Simulation summary

Compound  Symmetry  experimental value  Theory  Volume [Å³/atom]
Ti8CN3  C222, No. 21  -  MACE-MPA-0 (machine-learned potential)  13
Cd2TeSe  P-4m2, No. 115  -  PBE  33
orthorhombic NiSi  Pnma, No. 62  volume 12.10 Å³/atom (diffraction)  PBEsol  12
B4P3N  Cm, No. 8  -  LDA  10
Sr4Hf2ZrTiO12  P4/m, No. 83  -  PBEsol  13
LiNO2  Imm2, No. 44  -  SevenNet-l3i5 (machine-learned potential)  11
Mg6Sb3As  R-3m, No. 166  -  SCAN  27
Ga6As2PSb3  P31m  -  PBE  26
Ag4Cu4ZnCd3  Pmm2, No. 25  -  PBEsol  16
TlTaS3  Pnma, No. 62  volume 22.97 Å³/atom (diffraction)  PET-OMat-S (machine-learned potential)  25
Ca6N2AsP  Pmn2_1, No. 31  -  PET-MAD-S 1.6 (machine-learned potential)  21
Sc3AlInN5  Cm  -  SevenNet-0 (machine-learned potential)  11
AlIn7P6As2  C2, No. 5  -  PBE  26
Pt10Cd2AsP  I4/mmm, No. 139  -  PBE  16
Al2Cu  P-3m1, No. 164  Al2Cu (I4/mcm): volume 14.96 Å³/atom (diffraction)  PET-OMat-S (machine-learned potential)  15
AgAu11In2Sn2  I4/mmm, No. 139  -  PBEsol  18
AgAl  P-6m2  AgAl (R-3m): volume 17.18 Å³/atom (diffraction)  PBEsol  16
MnFe6  C2/m, No. 12  -  MEAM (force field)  12
YN  Fm-3m, No. 225  volume 14.65 Å³/atom (diffraction)  SevenNet-0 (machine-learned potential)  15
CuAu-ordered AlGaAs2  P-4m2, No. 115  -  PBEsol  23
Zn3CdTe4  P-43m, No. 215  -  LDA  29
CsCl-type CoAl  -  -  PET-OMat-S (machine-learned potential)  12
NbCl4  C2/m, No. 12  volume 24.57 Å³/atom (diffraction)  MACE-MPA-0+D3(BJ) (machine-learned potential)  25
PbSiGe2  R3m, No. 160  -  PET-MAD-S 1.6 (machine-learned potential)  26
AlInPAs  Pm  -  PET-OMAD-S (machine-learned potential)  24
Ti2N2S  Cmc21  -  PBE  19
LuGa3O6  Cm, No. 8  -  PBE  12
AuCu2  P-3m1, No. 164  -  PET-OMat-S (machine-learned potential)  14
PtPdGeSi  P2_1/m, No. 11  -  PBE  16
Sc3BSn  R-3m, No. 166  Sc3BSn (Pm-3m): volume 19.10 Å³/atom (diffraction)  SevenNet-0 (machine-learned potential)  20
Fe3Pt6NiAg2  C2/m, No. 12  -  PBE  15
Ba6N2BiSb  P-6m2, No. 187  -  PBE  34